Calculated properties

Crystal  Space group  System  observed  Theory  Remark  net spin moment [μ_B/atom]
TaRu₂Cu  I4̄m2  same cell size and shape as TaRu₂Pt  -  r2SCAN meta-GGA  -  0.4
LiSrCuClF₅  P1  -  -  r2SCAN meta-GGA  -  0.2
CaVO₃  Cmcm  -  -  r2SCAN meta-GGA  -  0.2
RbCrSe₂  R3m  -  -  revTPSS  -  0.8
wolframite NiWO₄  -  ε_biax = +1.5% in the (100) plane  -  GGA-PBEsol  not the ground state  0.3
CrWCl₄F₂  P1̄  -  -  r2SCAN meta-GGA  -  0.2
CoNi₃  I4/mmm  -  CoNi3 (alloy, Fm-3m): saturation moment per atom 0.9625 μB (magnetic induction)  optB86b-vdW  -  0.9
NiPd₂Zn  Fm3̄m  -  -  HSE06 hybrid DFT  -  0.3
Cr₃WSb₈  P422  (110) in-plane biaxial strain of -3.6%, no out-of-plane cell relaxation  -  DFT-LDA  -  0.5
Ca₂LaFeO₆  Fm3̄m  -  -  HSE06 hybrid DFT  not the ground state  0.3
Mn₇S₃Te₄  Imm2  same cell size and shape as Zn₇S₃Te₄  -  r2SCAN meta-GGA  -  2.5
Y₆Co₄NiPd  I4/mmm  [100] axis strained uniaxially by +2.4%  -  HSE06 hybrid DFT  -  0.2
MnCr2S4  P-1  -  MnCr2S4 (Fd-3m): saturation moment per atom 0.1857 μB (powder, 4.2 K, magnetisation)  OFR2  -  0.0
L21 TiCo₂Al  -  (001) in-plane biaxial strain of +3.6%, no out-of-plane cell relaxation  unstrained TiCo2Al (Fm-3m): saturation moment per atom 0.1875 μB (5 K, SQUID magnetometry)  TASK  doubtful  0.3
FePb₂  P4₂/mnm  -  -  BEEF-vdW  not the ground state  0.5
CoPd₂Al₃  P4/mmm  -  -  GGA-PBEsol  -  0.1